Calculated properties

monoclinic CsInTe₂ (#15) | HSE06+D3 (remark: it relaxed far from the starting structure) | computed band gap: 2.39 eV [experiment: CsInTe2 (I4/mcm): band gap 2.16 eV]
rhombohedral Zn₂SiO₄ (#148) | hybrid DFT (HSE06) | unit-cell parameter a: 14.000 Å | lattice parameter c: 9.325 Å [experiment: a = 13.96, c = 9.34 Å (willemite)]
arcanite (K₂SO₄) | B3LYP (remark: the highest of several in any direction) | wavenumber of the LO mode at the zone centre: 1185 1/cm
cubic NaBrO₃ (#198) | r2SCAN+D4 | ΔE_f: -0.64 eV per atom [experiment: formation enthalpy -334.1 kJ/mol (298.15 K, National Bureau of Standards evaluation of thermochemical measurements)]
pyrite-type ZnS₂ | SCAN | ΔE_f: -0.48 eV per atom
magnetoplumbite (PbFe₁₂O₁₉) | revPBE | volume per atom: 11.1 Å^3/atom [experiment: volume 10.44 Å³/atom (diffraction)]
scheelite-type SrMoO₄ (#88) | BEEF-vdW | longitudinal sound velocity: 4.72 km s⁻¹ | transverse sound velocity: 2.62 km s⁻¹ | θ_D: 347 K [experiment: longitudinal speed of sound 5.079 km/s (Hill average from single-crystal elastic constants, ultrasonic pulse), transverse speed of sound 2.712 km/s (Hill average from single-crystal elastic constants, ultrasonic pulse), Debye temperature 252 K (scheelite, from elastic constants)]
chalcopyrite MgSiP₂ | revTPSS | unit-cell parameter a: 5.758 Å | lattice parameter c: 10.078 Å [experiment: a = 5.72, c = 10.12 Å (chalcopyrite, 298 K)]
Pr3Ga3Ge2O10S3 (P-62c) | rVV10 | volume per atom: 16.1 Å^3/atom
orthorhombic PbBi₂S₄ (#62) | vdW-DF3-opt2 | volume per atom: 24.9 Å^3/atom [experiment: volume 24.86 Å³/atom (diffraction)]
wurtzite CdSe (P63mc) | PBE+D3 | static dielectric constant κ: 10.8 [experiment: static permittivity 10 (hexagonal)]
tetragonal WSi2 (I4/mmm) | revTPSS | bulk modulus K: 241 GPa [experiment: bulk modulus 222 GPa]
double perovskite Sr₂YTaO₆ | BLYP | optical permittivity ε_opt: 4.26
orthorhombic SrSn₂Se₄ (#43) | HSE06+D3 (remark: it relaxed far from the starting structure) | computed band gap: 1.82 eV
orthorhombic CaSnO₃ (#62) | optB88-vdW | elastic stiffness constant C33: 240 GPa | elastic stiffness constant C44: 70.8 GPa | elastic stiffness constant C66: 89.6 GPa
orthorhombic Pb₄V₂O₄(Se₂O₅)(SeO₃)₄ (#43) | PBE0 | computed band gap: 4.55 eV